DFT results

tetragonal Pb4HgTeSe4 [I4/m, No. 87]
functional: HSE
remark: doubtful: it includes the strain energy of another functional's geometry
E_form: -0.46 eV atom⁻¹

monoclinic MoSSe [Cm, No. 8]
functional: r2SCAN+D3(BJ)
lowest optical phonon frequency at Γ (imaginary shown as negative): 124.2 cm^-1

cubic gallium vanadate [Fd-3m, No. 227]
functional: r²SCAN
total (electronic + ionic) dielectric constant: 11.3

monoclinic Sr2MnZnO2Se2 [Cm, No. 8]
functional: r2SCANh
calculated bandgap energy: 2.73 eV

As3PTe6 [Pm]
functional: r2SCAN+D3(BJ)
V/N: 28.1 Å^3/atom

scheelite-type BaMoO4 [I41/a]
functional: GGA-PBEsol
bulk modulus B: 64 GPa
expt.: bulk modulus 56 GPa (scheelite, high-pressure synchrotron powder X-ray diffraction)

rhombohedral BaSrRhGe [R3m, No. 160]
functional: r²SCAN
ρph(300 K) in the ab plane: 50.21 μΩ cm
phonon resistivity ρph parallel to c at T = 300 K: 886.3 μΩ cm
electron-phonon coupling constant λ: 0.623
conduction-electron mean free path at 300 K: 2.760 nm

monoclinic Y4AsP2Se [P2/m, No. 10], +1.5% biaxial strain in the (001) plane, other dimensions held
functional: HSE
density of states within about 0.2 eV of the Fermi energy: 0.204 states/eV per atom
elastic strain energy: 6.569 meV/atom
average in-plane stress (tensile positive): 2.921 GPa

Na2TiO3 [Imm2]
functional: GGA-PBEsol
lowest optical phonon frequency at Γ (imaginary shown as negative): 185.3 cm^-1
mean electronic dielectric constant ε∞: 3.611
directionally averaged lattice thermal conductivity κL at 300 K: 8.833 W/m·K
mean phonon thermal conductivity κph at 300 K, excluding phonon-isotope scattering: 8.859 W/m·K
orientationally averaged refractive index in the long-wavelength limit: 1.900

tetragonal Zr2Sn [I4/mmm, No. 139]
functional: HSE
remark: without LO-TO splitting
highest-frequency Γ mode without LO–TO splitting: 214 cm^-1

triclinic niobium(V) oxide [P-1, No. 2], on the lattice of V2O5
functional: HISS+SOC
calculated bandgap energy: 4.95 eV
expt.: unstrained Nb2O5 (amorphous): band gap 3.4 eV

rhombohedral Sc2InAlN4 [R3m, No. 160]
functional: PET-OMat-S (machine-learned potential)
G_VRH: 115.6 GPa
E_Hill: 289.0 GPa
elastic stiffness c11: 364.7 GPa
elastic stiffness c12: 125.3 GPa
elastic stiffness c13: 87.69 GPa
elastic stiffness c33: 402.1 GPa

hexagonal Si3C [P63mc, No. 186], on the lattice of Ge3C
functional: r²SCAN
density of states within about 0.2 eV of the Fermi energy: 0.086 states/eV per atom

1T-vanadium diselenide [P-3m1, No. 164]
functional: r2SCAN+rVV10
density of states within about 0.2 eV of the Fermi energy: 0.521 states/eV per atom
Fermi velocity averaged over the Fermi surface: 1.774 10⁵ m/s
spin polarization around the Fermi energy: 84.19 %
maximum spin magnetic moment on a single atom: 1.306 Bohr magnetons

TaVIr2O8 [Immm], -0.5% biaxial strain in the (001) plane
functional: N12
calculated bandgap energy: 0.00 eV

tetragonal Na2LiSbSe4 [I-4, No. 82]
functional: DFT-LDA
remark: doubtful: it relaxed to a cell whose proportions differ from the given one's by over 8%
V/N: 25.8 Å^3/atom

trigonal Y3PS2 [P-3m1, No. 164]
functional: PBEsol+SOC
remark: doubtful: it includes the strain energy of another functional's geometry
E_form: -2.02 eV atom⁻¹

tetragonal MnCo2FeN [P4/mmm, No. 123]
functional: GGA-PBEsol
density of states within about 0.2 eV of the Fermi energy: 0.849 states/eV per atom
spin polarization around the Fermi energy: -5.89 %
G_VRH: 125.3 GPa
E_Hill: 320.3 GPa
elastic stiffness c11: 421.6 GPa
elastic stiffness c12: 158.2 GPa

Hf4Nb4ZnIn [Cmmm]
functional: MACE-MPA-0 (machine-learned potential)
bulk modulus B: 120 GPa

hexagonal Sc2GeN [P63/mmc, No. 194]
functional: r²SCAN
V/N: 15.3 Å^3/atom

orthorhombic Mn4Zn3GaGe4 [Amm2, No. 38]
functional: MACE-MPA-0 (machine-learned potential)
V/N: 14.9 Å^3/atom

tetragonal TiCuAg [I4mm, No. 107]
functional: SCAN+rVV10
E_form: -0.05 eV atom⁻¹

triclinic LuScBiTe [P1, No. 1]
functional: vdW-DF-cx
density of states within about 0.4 eV of the Fermi energy: 0.553 states/eV per atom

trigonal Tl2SnSTe2 [P3m1, No. 156]
functional: PET-OMAD-S (machine-learned potential)
lowest optical phonon frequency at Γ (imaginary shown as negative): 46.61 cm^-1

tetragonal CaMnRhP2 [I-4m2, No. 119], +1% uniaxial strain along [100]
functional: MACE-MPA-0 (machine-learned potential)
remark: without LO-TO splitting
highest-frequency Γ mode without LO–TO splitting: 321 cm^-1

hexagonal WMo2Se2Te4 [P-6m2, No. 187], -4.5% biaxial strain in the (0001) plane, other dimensions held
functional: r2SCAN+rVV10
calculated Eg (direct): 1.008 eV

triclinic Nb3MoW2Ru3Ni3 [P-1, No. 2]
functional: GGA-PBEsol
density of states within about 0.4 eV of the Fermi energy: 0.761 states/eV per atom
G_VRH: 100.3 GPa
E_Hill: 267.2 GPa
frequency of the highest optical mode at Γ in the computed cell: 260.5 cm^-1
excess enthalpy over a mechanical mixture of Pmmm NbMoRuNi and Pmmm NbWRuNi: -0.896 meV/atom
VRH Poisson's ratio: 0.332

orthorhombic BaMgAl2Ga [F222, No. 22]
functional: MACE-MPA-0 (machine-learned potential)
V/N: 25.0 Å^3/atom

tetragonal ZrFe2Si2 [I4/mmm, No. 139]
functional: SevenNet-l3i5 (machine-learned potential)
lowest optical phonon frequency at Γ (imaginary shown as negative): 133.0 cm^-1

pyrite-type zinc peroxide, +1% biaxial strain in the (110) plane
functional: PBEsol+D3
calculated Eg (direct): 2.391 eV

trigonal HfSn2S4Se2 [P-3m1, No. 164]
functional: r2SCAN+D3(BJ)
lowest optical phonon frequency at Γ (imaginary shown as negative): 19.58 cm^-1

monoclinic Sr2AgAuO4 [C2/m, No. 12], +1% biaxial strain in the (100) plane, other dimensions held
functional: HSE
remark: without LO-TO splitting
highest-frequency Γ mode without LO–TO splitting: 563 cm^-1